First-principles data

Formula  Symmetry  Case  Functional  Remark  Result  expt.
AlCuNi  P3m1, no. 156  -  GGA-PBEsol  -  atomic volume 12.0 Å3/atom  -
half-Heusler NiSiTi  -  -  PET-OMat-S (machine-learned potential)  -  formation energy per atom -0.75 eV atom⁻¹  -
CdMg3Te4  Cm, no. 8  -  GGA-PBEsol  -  theoretical electronic band gap 1.76 eV  CdMg3Te4 (alloy, F-43m): band gap 2.8 eV (film)
AlCu3O6Rh2  C2/m, no. 12  -  DFT-LDA  -  electron effective mass m* 0.87 m₀  -
gallium antimonide  -  (110) biaxial strain, ε = +1.5%  GGA-PBEsol  -  aggregate shear-wave velocity VS 2.369 km s⁻¹; Debye temperature from elastic wave velocities 254.1 K  unstrained GaSb (F-43m): transverse speed of sound 2.52 km/s, Debye temperature 265 K
GeSSeSn  R3m, no. 160  (0001) biaxial strain, ε = +3%  GGA-PBEsol  doubtful: the gap is so narrow that the bands may be crossed or inverted  theoretical electronic band gap 0.08 eV  -
HgO2Pb  R-3m, no. 166  at the lattice parameters of BaHgO2  vdW-DF-C09  -  theoretical electronic band gap 1.42 eV  -
sodium telluride  Fm-3m, no. 225  -  PBEsol+D3(BJ)  -  atomic volume 29.8 Å3/atom  volume 32.42 Å³/atom (diffraction)
GaAlN2  P3m1  -  GLLB-SC  -  electron effective mass m* 0.25 m₀  -
KTaO3  Pm-3m  -3% uniaxial strain along [001]  HSE06@PBE  -  theoretical electronic band gap 3.91 eV  unstrained KTaO3 (cubic perovskite, Pm-3m): band gap 3.65 eV (77 K, second of two analyses of same data, Faraday effect)
AlC2Zr  R-3m, no. 166  -  GGA-PBEsol  -  ρ(300 K) 19.4 micro-ohm cm  -
CsCl-type AuZn  -  +0.5% [111] uniaxial strain  r²SCAN  -  resistivity–mean free path product in the basal plane 8.186 10⁻¹⁶ Ω m²; c-axis resistivity–mean free path product 8.037 10⁻¹⁶ Ω m²  -
Sb2SrZn2  P-3m1, no. 164  -  GGA-PBEsol  -  atomic volume 26.5 Å3/atom  volume 27.06 Å³/atom (diffraction)
NbW  Pm-3m, no. 221  periodic 1/1 multilayer  GGA-PBEsol  -  mass density 13.96 g/cm3; mean distance to the closest neighbouring atom 2.776 Å; lattice parameter a 3.205 Å; average distance from Nb to its 8 nearest neighbors 2.776 Å; average distance from W to its 8 nearest neighbors 2.776 Å  -
BiNaSe2  R-3m, no. 166  -  DFT-LDA  -  atomic volume 25.4 Å3/atom  -
CN2NbTa2  P-6m2, no. 187  -  GGA-PBEsol  -  bulk modulus B 334 GPa  -